Simulation summary

formula  space group  system  functional  remark  result  experiment
BaSbBiO6  P312, trigonal  -  MS-PBEl  doubtful  hole mass (harmonic mean over directions) 5.999 m_e  -
FeNbF6  Fm-3m, cubic  -  PET-OMat-S (machine-learned potential)  without LO-TO splitting  highest zone-center phonon frequency 624 cm-1  -
ordered SrMgSi0.5Ge0.5  P4mm, tetragonal  -  DFT-PBEsol  -  density of states within about 0.2 eV of the Fermi level 0.106 states/eV per atom; shear modulus (Hill average) 32.25 GPa; Young's modulus (Hill average) 77.74 GPa; elastic constant C11 92.69 GPa; elastic constant C12 15.05 GPa; elastic constant C13 27.54 GPa  -
wurtzite BeO  P63mc  -0.75% biaxial strain in the (11-20) plane  PET-MAD-S 1.6+D3(BJ) (machine-learned potential)  -  volume 6.7 Å³/atom  unstrained BeO (P63mc): volume = 6.90 Å³/atom (diffraction)
MgCd5S4Te2  Cm, monoclinic  -  DFT-HSE06  -  formation energy -0.80 eV/atom  -
Mg5CdTe3Se3  Pmm2, orthorhombic  -  PET-OMat-S (machine-learned potential)  -  shear modulus (Hill average) 31.86 GPa; Young's modulus (Hill average) 79.30 GPa; highest zone-centre vibration of the computed cell 260.1 cm⁻¹; Poisson's ratio (Hill average) 0.245; longitudinal speed of sound in a polycrystal 4.398 km/s; transverse speed of sound in a polycrystal 2.557 km/s  -
SnGeSi  C2/m, monoclinic  ε_biax = -2.4% in the (100) plane  DFT (LDA)  -  volume 23.4 Å³/atom  -
Sc2AuAg3  P4mm, tetragonal  -  DFT-PBEsol  -  computed band gap 0.00 eV  -
LiGaS2  P-4m2, tetragonal  -  DFT-PBEsol  -  elastic constant C33 67.77 GPa; elastic constant C44 21.75 GPa; Poisson's ratio (Hill average) 0.313; longitudinal speed of sound in a polycrystal 5.154 km/s; transverse speed of sound in a polycrystal 2.690 km/s; elastic Debye temperature 333.3 K  -
Sc4AsTe3  Cmmm  -  DFT-PBEsol  -  volume 23.4 Å³/atom  -
Al3PAsSb  C222, orthorhombic  uniaxial [010] strain of -1%  DFT-PBEsol  -  volume 23.9 Å³/atom  -
Cd3Hg2SeTe4  R3m  -2.4% biaxial strain in the (10-10) plane  Stillinger-Weber (force field)  -  volume 31.7 Å³/atom  -
GeSe2  I-42d  +1.5% biaxial strain in the (110) plane  DFT-PBEsol  -  energy relative to the unstrained cell 1.340 meV/atom; mean in-plane stress, positive in tension 0.535 GPa  -
Ag2RhO2F  P-3m1, trigonal  -  optB88-vdW  -  volume 13.1 Å³/atom  -
ordered Ba0.25Ca0.75O  Pm-3m, cubic  -  PET-OMAD-S (machine-learned potential)  doubtful: the cell and its end members may not have kept one structure  energy of mixing from BaO and CaO in the Fm-3m structure 181.7 meV/atom  -
InTe  R3m, rhombohedral  -  r²SCAN+D3(BJ)  without LO-TO splitting  highest zone-center phonon frequency 206 cm-1  -
ordered AlAs0.5Sb0.5  R3m, rhombohedral  uniaxial [0001] strain of +1%  DFT-r2SCAN  -  volume 26.3 Å³/atom  -
V2MoCr  Cmmm, orthorhombic  -  DFT-HSE06  -  computed band gap 0.00 eV  -
Pd3FeZn2  P4/mmm  on the lattice of Pd3FeCu2  PBEsol+DMFT  -  computed band gap 0.00 eV  -
Au2GaAlSe4  I-42m  -  MACE-MPA-0 (machine-learned potential)  -  lowest optical phonon at the zone centre (negative if imaginary) -26.67 cm⁻¹  -
Nb3Cu  Cmmm, orthorhombic  -  v2-sregTM  -  computed band gap 0.00 eV  -
Nb4B2SnTe  P-6m2  +1.2% uniaxial strain along [11-20]  DFT-r2SCAN  -  mean transverse strain -0.322 %  -
SrMnF6  R-3m, rhombohedral  -  DFT-PBEsol  -  formation energy -3.01 eV/atom  -
NbPt2  Immm  -  HSEsol  -  density of states within about 0.2 eV of the Fermi level 0.397 states/eV per atom; mean Fermi velocity 8.222 10⁵ m/s  -
HfSn2PtS8  C2/m, monoclinic  ε_biax = -1.5% in the (100) plane  DFT-HSE06  -  computed smallest direct gap 1.665 eV; energy relative to the unstrained cell 2.408 meV/atom; mean in-plane stress, positive in tension -1.175 GPa  -
Pb2Hg4Se3S3  P1  -  HISS+SOC  doubtful: it relaxed to a cell whose proportions differ from the given one's by over 8%  computed smallest direct gap 2.306 eV  -
TiMo2CN2  Cm  -  DFT-PBEsol  -  bulk modulus 349 GPa  -
Sr2AuO2Br  R-3m  -  DFT-PBEsol  without LO-TO splitting  highest zone-center phonon frequency 597 cm-1  -
Ba2AuIn3  Cm, monoclinic  ε_biax = -1.5% in the (001) plane  CHGNet 0.3.0 (machine-learned potential)  -  lowest optical phonon at the zone centre (negative if imaginary) 26.71 cm⁻¹  -
BaCu2AlS4  I-42m, tetragonal  -  DFT-PBEsol  -  lowest optical phonon at the zone centre (negative if imaginary) 61.74 cm⁻¹  -
CaAu2Ga3  P6/mmm  -  BLYP  -  density of states within about 0.2 eV of the Fermi level 0.389 states/eV per atom  -
MgCu4Tl  F-43m  -  DFT-PBEsol  -  Poisson's ratio (Hill average) 0.371; longitudinal speed of sound in a polycrystal 4.012 km/s; transverse speed of sound in a polycrystal 1.818 km/s; elastic Debye temperature 251.2 K  -